Calculated properties

Crystal	Space group	System	Method	Remark	Result	expt.
S4SeSr6Te	C2	-	PBEsol	-	ΔH_f -2.07 eV atom⁻¹	-
Au3GaTe4	I-42m	-	PBEsol	-	ΔH_f -0.07 eV atom⁻¹	-
hexagonal close-packed tin	-	-	LDA	-	calculated band gap 0.00 eV	Sn (α, Fd-3m): band gap = 0.0 eV (0 K)
As5P5Sb2	Pc	m/n superlattice, m = 2, n = 2	PET-OMAD-S (machine-learned potential)	-	ΔH_f 0.06 eV atom⁻¹	-
C2W	R-3m	-	r2SCAN+SOC	-	cell volume per atom 8.6 A^3/atom	-
ScTe	P63/mmc	-	PET-OMat-S (machine-learned potential)	-	cell volume per atom 25.6 A^3/atom	volume = 24.71 Å³/atom (293 K, diffraction)
Co4Ir	C2/m	-	PBEsol	-	average distance between Ir and its 12 nearest neighbours 2.537 Å	-
Nb3Pt2Ta3	R32	m/n superlattice, m = 1, n = 1	PBEsol+DMFT	-	long-time d-shell moment in the paramagnet (maximum over sites) 0.142 Bohr magnetons; largest instantaneous d-shell moment m_inst 1.731 Bohr magnetons; mass enhancement m*/m 1.068	-
hexagonal lanthanum oxide	P-3m1	-	HSE06	-	cell volume per atom 16.3 A^3/atom	La2O3 (Ia-3): volume = 18.62 Å³/atom (diffraction)
rutile-type zirconia	P42/mnm	-	PBEsol	-	calculated band gap 3.59 eV	ZrO2 (P21/c): band gap = 5.5 eV
Co2SiY	Cmcm	-	SevenNet-0 (machine-learned potential)	-	ΔH_f -0.63 eV atom⁻¹	-
MoPdCo2Ge2	P4mm	-	PBEsol	-	cell volume per atom 13.3 A^3/atom	-
AsHf2	I4/mmm	-	r2SCAN	-	average DOS within approximately ±0.4 eV of the Fermi level 0.495 states/eV per atom	-
Y2FeAu	P4/mmm	-	PET-OMat-S (machine-learned potential)	-	bulk elastic modulus 66 GPa	-
CsI6KRu	F-43m	m/n superlattice, m = 1, n = 1	HSE12s	doubtful: the run may have ended in a false, metastable or unconverged electronic or spin state	maximum spin magnetic moment on a single atom 1.591 Bohr magnetons	-
NiRu	P4/nmm	-	r2SCAN	-	average DOS within approximately ±0.4 eV of the Fermi level 1.314 states/eV per atom	-
NiPtSi	P4/nmm	-	LAK	-	R at 589 nm 50.31 %; RI at 589 nm 3.342; extinction coefficient k at 589 nm 2.837; RI at 193 nm 1.838; extinction coefficient k at 193 nm 1.951	-
AsCuMgPY	P3m1	m/n superlattice, m = 1, n = 1	mBJ	-	harmonic average of the effective mass of holes over crystal directions 0.474 m0	-
AuPt2Sr4Zn	P-6m2	-	PET-OMat-S (machine-learned potential)	-	C44 8.31 GPa; frequency of the highest optical mode at Γ in the computed cell 156.3 cm-1; ν_H 0.322; longitudinal acoustic velocity (polycrystalline average) 2.570 km/s; S-wave velocity of the polycrystalline material 1.318 km/s; Θ_D (elastic) 134.4 K	-
LaLuO8V2	I-4m2	m/n superlattice, m = 1, n = 1	r2SCAN	-	calculated density 5.375 g/cc; mean NN distance 1.823 Å; lattice constant a 7.251 Å; length of lattice vector c 6.389 Å; average distance between La and its 8 nearest neighbours 2.467 Å; average distance between Lu and its 8 nearest neighbours 2.375 Å	-
NbNi	Pmma	-	r2SCAN	-	cell volume per atom 14.0 A^3/atom	-
Co6NiPt	P4/mmm	m/n superlattice, m = 1, n = 1	PBEsol	-	S-wave velocity of the polycrystalline material 3.218 km/s; Θ_D (elastic) 478.8 K	-
Cr3Sn	P63/mmc	-	SCAN	doubtful: it includes the strain energy of another functional's geometry	ΔH_f 0.22 eV atom⁻¹	-
S2SeTeZn4	I-4	m/n superlattice, m = 1, n = 1	SCAN+rVV10	-	harmonic average of the effective mass of holes over crystal directions 0.363 m0	-